ordered Zn0.5Hg0.5Se (P-4m2) by Stillinger-Weber (force field) (remark: without LO-TO splitting) -> highest phonon wavenumber at q = 0 (without LO–TO splitting) 310 cm^-1
Fe3Co2 (C2/m) by EAM (force field) -> incompressibility 184 GPa
rutile hafnium oxide by PBE -> G_VRH 106.4 GPa, E_Hill 274.3 GPa, elastic constant C11 269.2 GPa, elastic constant C12 189.8 GPa, elastic constant C13 146.1 GPa; vs observed: HfO2 (P21/c): shear modulus 109.2 GPa (powder, sonic resonance at room temperature); HfO2 (monoclinic, P21/c): Young's modulus 240 GPa (298 K)
ordered CdS0.5Se0.5 (Pmn21) by PET-MAD-S 1.6 (machine-learned potential) -> lowest optical phonon frequency at Γ (imaginary shown as negative) 38.63 cm^-1
Ga3Al2As5 (R3m) by PBE+D4 -> theoretical energy gap 0.88 eV; vs observed: Al0.40Ga0.60As (alloy, F-43m): band gap 1.92 eV (film, 296 K, band-edge photoluminescence peak energy, composition by AES)
LiPt2In3 (R3m) by PBE -> volume 21.8 Å³ per atom
nickel digermanide (Cmce) by rVV10 -> theoretical energy gap 0.00 eV
RuCo3Ge2Si2 (Cm) by r2SCAN -> average DOS within approximately ±0.2 eV of the Fermi level 0.559 states/eV per atom
cubic PbTiO3 (Pm-3m), at 12 GPa by MS2 -> volume 11.5 Å³ per atom; vs observed: PbTiO3 (P4mm) at ambient pressure: volume 12.66 Å³/atom (90 K, diffraction)
CdHgSe2 (P-4m2) by CHGNet 0.3.0 (machine-learned potential) -> G_VRH 4.13 GPa, E_Hill 11.99 GPa, elastic constant C11 53.51 GPa, elastic constant C12 35.21 GPa, elastic constant C13 38.80 GPa, elastic constant C33 45.30 GPa
rutile SnO2 (P42/mnm) by HSE06@PBE -> theoretical lowest direct bandgap 2.717 eV; vs observed: band gap 3.7 eV (n-type)
delta-AuSn, sheared by +4.5% between the [0001] and [11-20] axes by WC -> average DOS within approximately ±0.2 eV of the Fermi level 0.329 states/eV per atom, mean Fermi velocity ⟨v_F⟩ 11.16 10⁵ m/s
carbon (Fd-3m), (001) biaxial strain, ε = -2% by AIREBO (force field) -> lowest optical phonon frequency at Γ (imaginary shown as negative) 1580 cm^-1
MnGaBO4 (Ccc2) by r2SCAN -> max. atomic spin moment m_s 4.580 Bohr magnetons
LaSc2S4I (P4/mmm) by PBEsol -> harmonic mean of the directional hole effective masses 0.610 m_0, G_VRH 14.54 GPa, E_Hill 40.03 GPa, elastic constant C11 88.95 GPa, elastic constant C12 56.06 GPa
AlBN2 (P-3m1), P = 1 GPa by PBE0@PBE -> theoretical energy gap 4.08 eV
CoNiCu (Imm2) by SevenNet-l3i5 (machine-learned potential) -> G_VRH 85.41 GPa, E_Hill 226.9 GPa, Poisson's ratio (Voigt–Reuss–Hill average) 0.329, polycrystalline longitudinal sound velocity 6.038 km s⁻¹, S-wave velocity of the polycrystalline material 3.052 km s⁻¹, θ_D from elastic constants 458.9 K
Bi2Al4O9 (Pbam), +2% biaxial strain in the (001) plane by HSE06@PBE -> theoretical energy gap 4.10 eV
Sr2RuPbO6 (I4/m) by PBE -> formation energy -1.76 eV atom⁻¹
IrCo3GeSi3 (R3), at 3 GPa by SevenNet-l3i5 (machine-learned potential) (remark: without LO-TO splitting) -> highest phonon wavenumber at q = 0 (without LO–TO splitting) 404 cm^-1
ordered In0.75Ga0.25 (Cmmm), -4.5% biaxial strain parallel to (100), zero out-of-plane strain by PET-OMat-S (machine-learned potential) -> E(ε) − E(0) 32.23 meV/atom, mean in-plane stress (negative in compression) -5.014 GPa
TaNbSb2O10 (Pm) by MACE-MPA-0+D3(BJ) (machine-learned potential) -> volume 14.1 Å³ per atom
MgHf2O5 (Cmcm), +1% biaxial strain parallel to (010), zero out-of-plane strain by PBEsol (remark: doubtful) -> electron band mass 0.47 m_0
Co6HfZr2Si6 (C2/m), (001) biaxial strain, ε = +1.6% by CHGNet 0.3.0 (machine-learned potential) -> volume 13.6 Å³ per atom